Calculated properties

At the vdW-DF3-opt1 level, the Ru2PtNiAl4(110) surface (space group P4/mmm) (10.6 Å film) (remark: doubtful: it includes the strain energy of another functional's geometry) shows a surface energy σ of 2.10 J/m^2.
According to MS-B86bl, the TaGe(001) surface (space group P213) (12.7 Å film) has an electronic DOS in a window of about ±0.2 eV centered on the Fermi energy of 0.421 states/eV per atom.
At the PET-OMat-S (machine-learned potential) level, Mn2FePtNiPd7 (space group Cm) shows a formation energy per atom of -0.20 eV/atom.
According to LDA, an atomically thin sheet of PbGeI4 (space group C2/m) (3 layers) has an electron band mass of 0.23 m0.
At the PBEsol level, YRu2AsP (space group Fmm2) shows an average volume per atom of 16.2 Å^3/atom.
According to AM05, Hf2WIrO8 (space group Cmm2) has an electronic DOS in a window of about ±0.4 eV centered on the Fermi energy of 0.196 states/eV per atom.
According to PBEsol, the (001) surface of NbGaF6 (space group Fm-3m) (4.5 Å film) has a mean NN distance of 1.987 angstrom, a geometric slab thickness excluding atomic radii of 3.753 angstrom and a min. internuclear distance of 1.877 angstrom.
At the HSE06 level, ordered Hf1.75Ti1.25N4 (space group Pm) shows a mean Hf–neighbor distance (6 nearest neighbors) of 2.199 angstrom and a mean Ti–neighbor distance (6 nearest neighbors) of 2.125 angstrom.
At the HSE06 level, Al_Cd (site 2 of 4) in Mg2Cd4S5Se (space group Cm) (1 in 12) shows a calculated largest E_g near the Fermi energy of 2.557 eV and a calculated HOMO-LUMO energy gap ΔE_HL of 0.000 eV.
At the N12 level, RaCa2Sb2 (space group P-3m1) shows a formation energy per atom of -0.79 eV/atom.
At the r2SCAN+rVV10 level, the Zr2Co3Al(10-10) surface (space group P63/mmc) (13.1 Å film) shows a work function of 3.88 eV.
At the r²SCAN level, SrSb2 (space group P21/m) shows a formation energy per atom of -0.81 eV/atom.
According to r2SCAN+SOC, the ordered Cd0.4Zn0.6S(100) surface (space group C2) (17.6 Å film) has an electron affinity (EA) of 4.36 eV.
According to HISS, the NaSe(11-20) surface (space group P63/mmc) (7.0 Å film) has a calculated band gap of 2.00 eV.
At the MS-PBEl level, the SrBeSbH(11-20) surface (space group P3m1) (8.4 Å film) shows an ionization potential (IP) of 4.30 eV.
According to LDA, NiAuSnSb (space group P3m1) has an electronic DOS in a window of about ±0.2 eV centered on the Fermi energy of 0.443 states/eV per atom and a mean Fermi velocity ⟨v_F⟩ of 7.193 10⁵ m/s.
According to N12, a (100) surface slab of PdNi4 (about 7 Å thick ({211} on the underlying cubic axes), with Fe for the outermost Ni) has an electronic DOS in a window of about ±0.2 eV centered on the Fermi energy of 1.317 states/eV per atom, an electron spin polarization in an energy window around E_F of -74.74 % and a maximum local spin moment of 2.824 Bohr magnetons.
According to LDA, ordered In0.6Ga0.4P (space group I-4m2) (remark: doubtful: it includes the strain energy of another functional's geometry) has a formation energy per atom of -0.27 eV/atom.
According to PET-OMat-S (machine-learned potential), Mn3FePt4Ni5 (space group Cm) (remark: not the ground state) has an arithmetic mean of the Voigt and Reuss shear moduli of 73.21 GPa, a modulus of elasticity (Hill average) of 191.2 GPa, a highest Γ-point phonon frequency of the simulation cell of 259.2 cm⁻¹, a Fe4Pt4Ni5–Mn4Pt4Ni5 mixing energy (I4/m endmembers as reference) of -1.540 meV per atom, a Hill-averaged Poisson ratio of 0.306 and a longitudinal wave velocity of the polycrystalline aggregate of 4.554 km/s.
According to vdW-DF, MnCo2Ge (space group Fm-3m) has an electronic DOS in a window of about ±0.4 eV centered on the Fermi energy of 0.451 states/eV per atom, an electron spin polarization in an energy window around E_F of 60.67 % and a maximum local spin moment of 3.068 Bohr magnetons. In experiments on it, the ordered moment is 3.25 μB (for Mn, XMCD).
According to EAM (force field), Pt2Cu3 (space group P4/mmm) (remark: doubtful: it relaxed to a cell whose proportions differ from the given one's by over 8%) has an incompressibility of 164 GPa.
According to rev-vdW-DF2, Au_Ag in ScAgSn2Se4 (space group P2/m) (1 in 4) (remark: doubtful: the cells may differ in a second way, such as a distortion that only some of them made, so their differences needn't come from the stated change) has a calculated largest E_g near the Fermi energy of 0.379 eV and a calculated HOMO-LUMO energy gap ΔE_HL of 0.379 eV.
At the r²SCAN level, the ordered Sn1.5Ge2.5C(100) surface (space group Imm2) (7.7 Å film) shows a work function of 4.53 eV.
According to PET-OMAD-S (machine-learned potential), TlIn7Te4 (space group Cm) has an arithmetic mean of the Voigt and Reuss shear moduli of 10.45 GPa, a modulus of elasticity (Hill average) of 27.98 GPa, a highest Γ-point phonon frequency of the simulation cell of 121.5 cm⁻¹, an In2Te–Tl2Te mixing energy (P63/mmc endmembers as reference) of 2.114 meV per atom, a Hill-averaged Poisson ratio of 0.339 and a longitudinal wave velocity of the polycrystalline aggregate of 2.496 km/s.